WMo2N6 in Pm
functional: r2SCAN
V/N: 15.1 Å3/atom

K2Nb4O11 in C2/c
functional: r2SCAN
V/N: 12.4 Å3/atom

Cu2HfO3 in P21/c
functional: r2SCAN
V/N: 13.1 Å3/atom

Pb9TiO11 in P4
functional: r²SCAN+rVV10
V/N: 18.1 Å3/atom

Zn3CoTe4 in P-4m2
functional: r²SCAN+rVV10
V/N: 27.5 Å3/atom

Sb2SiSe7 in P-1
functional: r²SCAN+rVV10
V/N: 31.4 Å3/atom

Ti2Ni3As4 in Pm
functional: r²SCAN+rVV10
V/N: 14.8 Å3/atom

Gd2RuO5 in C2
functional: r2SCAN
V/N: 13.0 Å3/atom

AlMo3O6 in Pna21
functional: r2SCAN
V/N: 10.7 Å3/atom

SrRu2Si in Cmcm
functional: r2SCAN
V/N: 19.1 Å3/atom

MgTaN2 in Pmma, no spin
functional: r2SCAN
V/N: 10.3 Å3/atom

SrZnSn5 in Cc
functional: r2SCAN
V/N: 32.2 Å3/atom

AlMoO3(PO4) in P21
functional: r²SCAN+rVV10
V/N: 13.7 Å3/atom

Sn2RuSe6 in Pm
functional: r²SCAN+rVV10
V/N: 23.3 Å3/atom

NaInS2 in I-42d
functional: r²SCAN+rVV10
V/N: 25.7 Å3/atom
lab value: NaInS2 (R-3m): volume = 20.76 Å³/atom (diffraction)

Y3WN5 in P3121
functional: r2SCAN
V/N: 14.3 Å3/atom

Si3B10C in Cm
functional: r2SCAN
V/N: 9.6 Å3/atom

Lu(BH4)3 in Fm-3c
functional: r2SCAN
V/N: 9.7 Å3/atom

Cu4AlP2 in Amm2
functional: r²SCAN+rVV10
V/N: 14.7 Å3/atom

ZrSi2S6 in C2/c
functional: r²SCAN+rVV10
V/N: 21.7 Å3/atom

Cs2NiO3 in Pbcm
functional: r2SCAN
V/N: 25.3 Å3/atom

Zn3Mo2N4 in R3m, no spin
functional: r2SCAN
V/N: 11.0 Å3/atom

AuBO2 in Pnma
functional: r2SCAN
V/N: 18.4 Å3/atom

Li2Ca9Ni2Pd5N4 in Pmm2
functional: r2SCAN
V/N: 18.2 Å3/atom